Computed values

TiO2-II (Pbcn); DFT (PBEsol); bulk modulus: 223 GPa; vs experiment: bulk modulus = 258 GPa (powder)
tetragonal SrPbNb<sub>2</sub>O<sub>6</sub> (#123); MACE-MPA-0 (machine-learned potential); bulk modulus: 172 GPa
tetragonal ScInN<sub>2</sub> (#123); DFT-LDA; bulk modulus: 202 GPa
tetragonal La<sub>2</sub>NiLiSb<sub>4</sub> (#115); PET-OMat-S (machine-learned potential); bulk modulus: 61 GPa
Pb2Si (Imm2); PET-OMAD-S (machine-learned potential); bulk modulus: 37 GPa
Sn3SiO8 (Immm); MACE-MPA-0 (machine-learned potential); bulk modulus: 188 GPa
orthorhombic LaGdCuO<sub>4</sub> (#63); SevenNet-l3i5 (machine-learned potential); bulk modulus: 123 GPa
orthorhombic Al<sub>3</sub>PAs<sub>2</sub> (#44); PBE+D3; bulk modulus: 75 GPa
Cu (Fm-3m); DFT (PBE); bulk modulus: 144 GPa; vs experiment: bulk modulus = 133 GPa (fcc)
trigonal TaMoN<sub>2</sub> (#156); PET-OMAD-S (machine-learned potential); bulk modulus: 257 GPa
GeSe2 (P-3m1); vdW-DF-cx; bulk modulus: 44 GPa
zinc-blende GaSb (F-43m); DFT (PBEsol); bulk modulus: 51 GPa; vs experiment: bulk modulus = 57 GPa (zincblende)
tetragonal Li<sub>5</sub>HfNAs<sub>2</sub> (#123); DFT (PBEsol); bulk modulus: 68 GPa
cubic Ga<sub>2</sub>Ge<sub>2</sub>O<sub>7</sub> (#227); MACE-MPA-0 (machine-learned potential); bulk modulus: 178 GPa
orthorhombic Zr<sub>3</sub>CN<sub>2</sub> (#71); PET-OMat-S (machine-learned potential); bulk modulus: 233 GPa
BaCaSn2O6 (Fm-3m); rigid-ion Morse (force field); bulk modulus: 156 GPa